Calculated properties

Crystal  Space group  Case  Theory  Remark  Result  experimental value
orthorhombic In1 Lu1 V1  Fmm2  biaxial ε$_{∥}$ = -1.5%, (010) plane  MACE-MPA-0 (machine-learned potential)  -  energy relative to the unstrained cell 3.664 meV/atom; mean in-plane stress, positive in tension -1.832 GPa  -
Mg2ZrTiO6  P4/mmm  -  r2SCAN+rVV10  -  shear modulus (Hill average) 82.76 GPa; Young's modulus (Hill average) 216.1 GPa; elastic constant C11 292.9 GPa; elastic constant C12 172.7 GPa; elastic constant C13 94.20 GPa  -
Li6CoAs2  P-62m  -  PET-OMat-S (machine-learned potential)  -  lowest optical phonon at the zone centre (negative if imaginary) -37.87 cm⁻¹  -
rutile GeO2  P42/mnm  -0.5% biaxial strain in the (001) plane  PBE  -  volume 9.7 Å³ per atom  unstrained GeO2 (P42/mnm): volume 9.26 Å³/atom (diffraction)
HfZr4NbN6  Cm  -  BLYP  -  volume 12.3 Å³ per atom  -
Mo  Im-3m  +2.4% uniaxial strain along [111], other dimensions held  LDA  -  density of states within about 0.2 eV of the Fermi level 0.630 states/eV per atom; mean Fermi velocity 8.050 10⁵ m/s; energy relative to the unstrained cell 10.65 meV/atom; uniaxial stress, positive in tension 9.381 GPa  -
tetragonal B1 Cu1 Ga1 Te4  I$\bar{4}$  -  PBEsol+D3  doubtful: it includes the strain energy of another functional's geometry  formation energy 0.03 eV per atom  -
orthorhombic Ag1 Al7  Pmmm  -  PBEsol  -  density 3.781 g/cm³; mean distance to the nearest neighbour 2.832 Å; lattice constant a 2.838 Å; lattice constant b 3.980 Å; lattice constant c 11.54 Å; mean distance from the Ag site to its 12 nearest neighbours 2.849 Å  -
rhombohedral As1 Li2 Nb1 O6  R3  -  MACE-MPA-0 (machine-learned potential)  -  bulk modulus 74 GPa  -
trigonal Hg1 S6 Zn5  P3m1  -  Stillinger-Weber (force field)  -  lowest optical phonon at the zone centre (negative if imaginary) 32.62 cm⁻¹  -
tetragonal Al1 N4 Sc3  P4/mmm  -2.4% strain applied along the [110] axis  PBEsol  -  mean transverse strain 0.539 %  -
CoNi2TeO6  R3  -  MACE-MPA-0 (machine-learned potential)  -  volume 11.0 Å³ per atom  -
hexagonal Al1 Ga1 In2 O6  P$\bar{6}$m2  +1.6% strain applied along the [0001] axis  HSE06@PBE  -  theoretical band gap 3.09 eV  -
NbMoS2Se2  P-6m2  -  GFN1-xTB (tight binding)  -  elastic constant C33 102.5 GPa; elastic constant C44 3.65 GPa  -
beta-MoGe$_{2}$  I4/mmm  biaxial ε$_{∥}$ = -0.5%, (001) plane  PET-OMat-S (machine-learned potential)  -  energy relative to the unstrained cell 0.870 meV/atom; mean in-plane stress, positive in tension -1.820 GPa  -
orthorhombic Hf1 O4 Zr1  Pmmn  -  LDA  -  theoretical band gap 4.11 eV  -
rhombohedral Al1 Ga2 In1 O6  R3  biaxial ε$_{∥}$ = -1%, (0001) plane  MACE-MPA-0+D3(BJ) (machine-learned potential)  -  volume 10.0 Å³ per atom  -
cubic C1 Mg3 Te1  Pm$\bar{3}$m  biaxial ε$_{∥}$ = +0.8%, (001) plane  PBEsol  -  lowest optical phonon at the zone centre (negative if imaginary) 113.0 cm⁻¹  -
Pt1 Te1  -  2D sheet  SevenNet-0 (machine-learned potential)  without LO-TO splitting  highest zone-center phonon frequency 138 cm⁻¹  -
hexagonal Fe3 Mn3 Sn2  P$\bar{6}$m2  -  PBE  -  lattice constant a 5.478 Å; lattice constant c 4.273 Å; density 8.521 g/cm³; mean distance to the nearest neighbour 2.534 Å; shortest distance from Sn to its first shell of neighbours 2.743 Å; longest distance from Sn to its first shell of neighbours 2.762 Å  -
rhombohedral Al2 Bi1 Ru1 Se6  R3  P = 5 GPa  PBEsol  -  lattice constant a 6.481 Å; lattice constant c 17.12 Å; density 6.703 g/cm³; mean distance to the nearest neighbour 2.488 Å; mean distance from the Se site to its 3 nearest neighbours 2.502 Å  -
orthorhombic Cr1 Mg2 O8 W1  Amm2  -  CHGNet 0.3.0 (machine-learned potential)  -  bulk modulus 46 GPa  -
LiCuMn2O4  P-1  -  PET-OMat-S (machine-learned potential)  -  lowest optical phonon at the zone centre (negative if imaginary) -111.3 cm⁻¹  -
trigonal C3 Nb1 Si2  P3m1  -  MS2  -  density of states within about 0.4 eV of the Fermi level 0.286 states/eV per atom  -
orthorhombic Ba1 Mn1 O4 Y1  Pnma  -  r2SCAN  -  largest spin moment on one atom 3.550 μB  -
Mg1 O1  -  -  LDA  -  highest zone-centre vibration of the computed cell 573.2 cm⁻¹  -
rhombohedral Cr1 Ga1 O3  R3c  -  HSE06  -  theoretical band gap 4.24 eV  -
PbSiP2  P3m1  -  r2SCAN+D3(BJ)  -  mean electron effective mass 0.32 electron masses  -
monoclinic Mg1 O8 W2 Zn1  P2  P = 12 GPa  B3LYP  -  theoretical band gap 4.76 eV  -
trigonal S3 Se1 Sn2  P3m1  -  PBE+D3(BJ)  -  density 5.119 g/cm³; mean distance to the nearest neighbour 2.666 Å; lattice constant a 3.658 Å; lattice constant c 11.55 Å; mean distance from the Sn site to its 6 nearest neighbours 2.677 Å  -
Ti2Fe4SnC  P4/mmm  -2.4% biaxial strain in the (100) plane  PBE  -  density of states at the Fermi level 0.122 states/eV per atom  -
tetragonal Co2 In1 Ni1  I4/mmm  (001)-plane biaxial strain: +2.4%, cell clamped out of plane  r2SCAN  -  net magnetic moment 0.98 μB per atom  -